Simulation summary

chalcopyrite copper aluminum disulfide
functional: HSE06+D3
atomic volume: 18 A^3/atom
expt.: volume = 18.57 Å³/atom (diffraction)

orthorhombic CoB (cobalt monoboride) in Pnma
functional: AM05
atomic volume: 7 A^3/atom
expt.: volume = 7.86 Å³/atom (diffraction)

Au2HfAl in Fm-3m
functional: PBE+D3
atomic volume: 18 A^3/atom

cubic CaB6 (calcium hexaboride) in Pm-3m
functional: DFT-r2SCAN
atomic volume: 10 A^3/atom
expt.: volume = 10.21 Å³/atom (diffraction)

TlHgCl3 in Pnma
functional: DFT (LDA)
atomic volume: 25 A^3/atom

AuI in P42/ncm
functional: revTPSS
atomic volume: 33 A^3/atom
expt.: volume = 32.48 Å³/atom (diffraction)

portlandite slaked lime
functional: SCAN
atomic volume: 11 A^3/atom
expt.: volume = 10.84 Å³/atom (83 K, diffraction)

hexagonal perovskite Ta4Ba5O15
functional: revPBE
atomic volume: 15 A^3/atom
expt.: volume = 14.23 Å³/atom (diffraction)

cubic AlTaNi2 in Fm-3m
functional: r²SCAN-L
atomic volume: 13 A^3/atom

rock-salt NaBr in Fm-3m
functional: DFT-PBEsol
atomic volume: 26 A^3/atom
expt.: volume = 26.64 Å³/atom (diffraction)

Y3Sc2Al3O12 garnet
functional: DFT-HSE06
atomic volume: 12 A^3/atom
expt.: volume = 11.55 Å³/atom (diffraction)

D022 NbAl3 in I4/mmm
functional: AM05
atomic volume: 16 A^3/atom

tetragonal Co2B (dicobalt boride) in I4/mcm
functional: r²SCANh
atomic volume: 9 A^3/atom
expt.: volume = 8.85 Å³/atom (diffraction)

XA-type CoFe2Si
functional: PBE0
atomic volume: 12 A^3/atom

half-Heusler titanium cobalt antimonide in F-43m
functional: DFT-r2SCAN
atomic volume: 17 A^3/atom

Hg7InS6Cl5 in P-1
functional: vdW-DF2
atomic volume: 29 A^3/atom
expt.: volume = 25.02 Å³/atom (293 K, diffraction)

PdSe in P42/mbc
functional: revPBE
atomic volume: 21 A^3/atom
expt.: volume = 19.50 Å³/atom (153 K, diffraction)

C15 Al2Gd
functional: r²SCAN0
atomic volume: 21 A^3/atom

Tl4Ta2S11 in P-1
functional: rev-vdW-DF2
atomic volume: 26 A^3/atom
expt.: volume = 25.74 Å³/atom (diffraction)

Gd5Si3 in P63/mcm
functional: DFT-r2SCAN
atomic volume: 26 A^3/atom
expt.: volume = 25.19 Å³/atom (diffraction)

orthorhombic CrOCl (chromium(III) oxychloride) in Pmmn
functional: RPBE
remark: it relaxed far from the starting structure
atomic volume: 20 A^3/atom

tetragonal TbB4 (terbium tetraboride) in P4/mbm
functional: AM05
atomic volume: 10 A^3/atom
expt.: volume = 10.25 Å³/atom (diffraction)

orthorhombic CrAs (chromium arsenide) in Pnma
functional: revTPSS
atomic volume: 15 A^3/atom
expt.: volume = 15.57 Å³/atom (diffraction)

A15 Nb3Ge in Pm-3n
functional: PBE+D3
atomic volume: 17 A^3/atom
expt.: volume = 17.25 Å³/atom (diffraction)

A15 trimolybdenum silicide in Pm-3n
functional: rev-vdW-DF2
atomic volume: 15 A^3/atom
expt.: volume = 14.61 Å³/atom (diffraction)

wurtz-stannite GaCd2AgS4
functional: DFT-r2SCAN
atomic volume: 23 A^3/atom
expt.: volume = 23.30 Å³/atom (293 K, diffraction)

Cu in Fm-3m
functional: HSEsol
atomic volume: 11 A^3/atom
expt.: volume = 11.49 Å³/atom (180 K, diffraction)

Pd2HfGa in Fm-3m
functional: AM05
atomic volume: 16 A^3/atom

magnetite (ferroferric oxide) in Fd-3m
functional: DFT-r2SCAN
atomic volume: 10 A^3/atom
expt.: volume = 10.57 Å³/atom (diffraction)

Ba2HgS5 in Pnma
functional: DFT-r2SCAN
atomic volume: 28 A^3/atom
expt.: volume = 27.67 Å³/atom (293 K, diffraction)

pyrochlore neodymium zirconate
functional: DFT-HSE06
atomic volume: 14 A^3/atom
expt.: volume = 13.86 Å³/atom (diffraction)

cubic CuY in Pm-3m
functional: MS2
atomic volume: 21 A^3/atom